Computed values

Compound, Symmetry, Case, experiment, Method, Remark, Result
HfS8Sn2Zr, C2/m, -, -, GGA-PBEsol, -, theoretical smallest direct gap 0.336 eV
MgPbSe2Sn3Te3, Amm2, -, -, r²SCAN50, -, theoretical smallest direct gap 2.359 eV
ordered MoSe0.75Te1.25, Cm, -, -, HSE, -, theoretical smallest direct gap 1.330 eV
CsAlS2, Immm, at 8 GPa, -, M06-HF, -, theoretical smallest direct gap 9.181 eV
Zn2SSe, Cm, -, -, PBEsol+D3, -, theoretical smallest direct gap 1.534 eV
Al3Ge2O14Sr3Ta, P321, -, -, DD-RSH-CAM, -, theoretical smallest direct gap 8.064 eV
Ag3AuK4S8Zr2, C2, uniaxially strained by +0.8% along [001], -, HSE, -, theoretical smallest direct gap 2.623 eV
keatite (silicon(IV) oxide), -, applied [001]–[110] shear of +2.4%, "unstrained SiO2 (P42/mnm): optical gap = 8.75 eV (single crystal, 290 K, optical absorption threshold)", r²SCAN, -, theoretical smallest direct gap 6.281 eV
Na2ZnBr2I2, P1, on the lattice of Ag2ZnBr2I2, -, LDA, -, theoretical smallest direct gap 2.871 eV
AlGa7Se5Te3, P3m1, "(0001) biaxial strain, ε = -1.5%", -, HSE06+D3(BJ), -, theoretical smallest direct gap 1.663 eV
Mg2P4Sr3, C2/m, "(100) biaxial strain, ε = -1%", -, r²SCAN0, doubtful, theoretical smallest direct gap 1.371 eV
Ag6Si2O7 (silver disilicate), P2/c, uniaxially strained by +1.5% along [010], -, r²SCAN, -, theoretical smallest direct gap 0.813 eV
Bi4La3Li3, I-43d, -, -, GW (G₀W₀@r²SCAN), -, theoretical smallest direct gap 0.705 eV
AgCdInSe4Si, I-4, -, -, HSE, -, theoretical smallest direct gap 1.721 eV; hole mass (harmonic mean over directions) 0.705 m_e
C34H22S4, C2/m, at 1 GPa, -, HSE06+D3(BJ), -, theoretical smallest direct gap 1.124 eV; hole mass (harmonic mean over directions) 0.969 m_e
Ag3S3TeV, R3m, -, -, LDA, -, theoretical smallest direct gap 0.737 eV
Rb2NaBi, P63/mmc, -, -, HSE, -, theoretical smallest direct gap 0.316 eV; shear modulus (Hill average) 7.63 GPa; Young's modulus (Hill average) 18.86 GPa; elastic constant C11 24.88 GPa; elastic constant C12 8.06 GPa; elastic constant C13 5.99 GPa
AsGa5N2P2, Imm2, uniaxially strained by -1% along [010], -, evGW@r²SCAN, -, theoretical smallest direct gap 1.495 eV
Sn2PtS6, C2/m, -0.5% biaxial strain in the (001) plane, -, HSE06+D3, -, "theoretical smallest direct gap 2.485 eV; energy relative to the unstrained cell 0.465 meV/atom; mean in-plane stress, positive in tension -0.443 GPa"
BiNbO4 (bismuth orthoniobate), Cmc21, "+1.5% biaxial strain parallel to (001), zero out-of-plane strain", "unstrained BiNbO4 (P-1): band gap = 3.36 eV (powder, diffuse reflectance)", HSE, -, "theoretical smallest direct gap 3.979 eV; energy relative to the unstrained cell 5.015 meV/atom; mean in-plane stress, positive in tension 4.300 GPa"
LiScSeTe, R3m, -, -, HSE, -, theoretical smallest direct gap 2.514 eV
C3S8, P-1, at 6 GPa, -, HSE06+D3(BJ), -, theoretical smallest direct gap 2.178 eV
AlAsO4, Cmcm, -, -, sX-LDA, -, theoretical smallest direct gap 4.983 eV
CaMn2O8, P-3m1, -, -, HSE06+D3(BJ), -, theoretical smallest direct gap 2.938 eV